Compound & Symmetry & Case & Theory & Remark & ω_max(Γ) [1/cm] & experiment \\
\hline
anti-Ruddlesden-Popper Sr4Sb2O & I4/mmm & on the lattice of Sr4Bi2O & r²SCAN & without LO-TO splitting & 284 & - \\
cubic SrTiO3 & Pm-3m & +0.75% shear strain between [110] and [001] & CHGNet 0.3.0 (machine-learned potential) & without LO-TO splitting & 481 & unstrained SrTiO3 (cubic perovskite, Pm-3m): highest zone-centre phonon = 544 cm⁻¹ (single crystal, 300 K, infrared ellipsometry) \\